Sn7Si (P3m1) by DFT (PBE) => computed occupied-unoccupied gap 0.000 eV
rhombohedral BeGeAs2(11-20) surface (R3m), 3.8 Å thin film by DFT-LDA => electron affinity χ 4.66 eV
monoclinic Zr3NbW2N6 (Cm) by optB88-vdW => D(E) averaged from about 0.4 eV below to about 0.4 eV above E_F 0.358 states/eV per atom
cubic In3GaSb4 (P-43m) by DFT (PBE) => mean atomic volume 35.1 Å^3/atom
monoclinic Sc3AlIn2N6 (Cm) by r2SCAN meta-GGA => effective mass of electrons 0.52 m_0
GeBr2 (germanium dibromide), nanosheet by HSE06 hybrid DFT => ionisation energy 6.93 eV
monoclinic strontium zinc tungstate(010) surface, 8.4 Å thin film by PBE0@PBE => electron affinity χ 2.64 eV
triclinic GeSi5 (P-1) by GFN1-xTB (tight binding) => computed width of the largest electronic gap close to E_F 0.465 eV, computed occupied-unoccupied gap 0.465 eV
Ni2MnGa, film with its surfaces parallel to the (100) planes, t_film ≈ 8 Å, surface ∥ parent {110}_tet, Sc replacing the outermost Mn by DFT (PBEsol) => average nearest-neighbor distance ⟨d_NN⟩ 2.447 angstrom, height difference Δz between the highest and lowest atoms 6.363 angstrom, d_NN between a substituted site and the rest of the film 2.656 angstrom
α-gallium orthophosphate by HSE06@PBE => computed band gap 6.31 eV [lab value: band gap 7.1 eV]
In2GaSe4 (P3m1), sheet, 2 layers by optB88-vdW => D(E) averaged from about 0.2 eV below to about 0.2 eV above E_F 0.433 states/eV per atom
monoclinic As2Se3 (arsenic selenide) (C2/m) by PBE+D3 => effective mass of electrons 0.21 m_0 [lab value: As2Se3 (phase not stated): electron mass 0.36 m_e]
trigonal Rh3Co7Ru2 (P321) by DFT (PBEsol) => mean atomic volume 11.7 Å^3/atom
rhombohedral Ca2Mg3Si (R-3m), Sb at the Si position (Sb_{Si}), 1 in every 4 substituted by revPBE (remark: doubtful: it includes the strain energy of another functional's geometry) => substitution energy -1.13 eV
open-framework silicon (Si24), substitutional P impurity (P_{Si}) (site 1 of 3), 1 in every 36 substituted by DFT (PBE) => a 3.894 angstrom, unit-cell edge length b 10.65 angstrom, lattice parameter c 12.66 angstrom, mean dopant–neighbour distance over the 4 closest atoms 2.355 angstrom, lattice volume change on a per-atom basis -0.471 %
NbS2 (P63/mmc) by r²SCAN+rVV10 (remark: doubtful) => D(E) averaged from about 0.4 eV below to about 0.4 eV above E_F 0.660 states/eV per atom
trigonal InGa3Se3S (P3m1), Ge at the Ga position (Ge_{Ga}) (next to 1 In and 3 Se), 1 in every 12 substituted by DFT-LDA (remark: doubtful: it includes the strain energy of another functional's geometry) => substitution energy 1.47 eV
YSc2In2N5 (R3m), C substituting for N (site 3 of 5), 6.67% C by DFT (PBE) => a 3.338 angstrom, lattice parameter c 39.98 angstrom, mean dopant–neighbour distance over the 6 closest atoms 2.381 angstrom, lattice volume change on a per-atom basis 0.775 %
orthorhombic MgAl2O4 (magnesium aluminum oxide) (Imma), neutral Mg on the Al site (Mg_{Al}) (4-fold site), simulation box of 28 atoms by DFT (PBEsol) => mean outward relaxation of the nearest neighbours around the defect 0.116 angstrom, largest displacement magnitude among host-lattice atoms 0.124 angstrom
tetragonal AlBN2 (P-4m2), In at the Al position (In_{Al}), 1 in every 8 substituted by DFT-LDA (remark: doubtful: it includes the strain energy of another functional's geometry) => substitution energy 4.51 eV
TlInS2-II (R-3m), (11-20) surface, 5.8 Å film by WC => ionisation energy 4.73 eV
rhombohedral HfTaSi2 (R-3m), neutral Si self-interstitial (Si_{i}), vs. pure elements, 28 atoms/cell by PET-OMat-S (machine-learned potential) => E_form 1.65 eV
tetragonal CoNiSi4 (P4/mmm), neutral Co vacancy (V_{Co}), vs. pure elements, 24 atoms/cell by DFT (PBEsol) => E_form 3.21 eV
rhombohedral Cd5S4Se(11-20) surface (R3m), 8.3 Å thin film by AM05 (remark: doubtful: it includes the strain energy of another functional's geometry) => surface energy γ 0.38 J/m^2
orthorhombic palladium monosilicide, Sb at the Si position (Sb_{Si}), 1 in every 16 substituted by DFT-LDA => D(E) averaged from about 0.4 eV below to about 0.4 eV above E_F 0.302 states/eV per atom
rhombohedral ScGaAl2O6 (R3) by DFT (PBE) => ΔE_mix vs. R3c ScAlO3 and R3c GaAlO3 12.13 meV atom⁻¹
tetragonal SnCuO2 (P4mm), nanosheet, layer count 2 by DFT-LDA (remark: doubtful) => E_vac − E_F 5.01 eV
monoclinic Hf2Zr2Se5Te3 (Pm) by PBE+D3(BJ) => mean atomic volume 25.9 Å^3/atom
BaNi2As2 (C2/m), (001) surface, 7.8 Å film by DFT (PBEsol) => surface energy γ 0.73 J/m^2
monoclinic Co2PtPdSi4 (Pm), neutral Pt on the Co site (Pt_{Co}) (next to 2 Co, 2 Pd and 6 Si), vs. pure elements, 32 atoms/cell by DFT (PBEsol) => E_form -0.12 eV
monoclinic Na2CoRuO4(010) surface (C2/m), 6.1 Å thin film by DFT (PBEsol) (remark: doubtful) => D(E) averaged from about 0.2 eV below to about 0.2 eV above E_F 0.509 states/eV per atom
hexagonal In2CO(11-20) surface (P-6m2), 7.7 Å thin film by DFT (PBEsol) => average nearest-neighbor distance ⟨d_NN⟩ 2.163 angstrom, film thickness t from the outermost nuclear positions 6.379 angstrom, separation of the closest pair of atoms 2.127 angstrom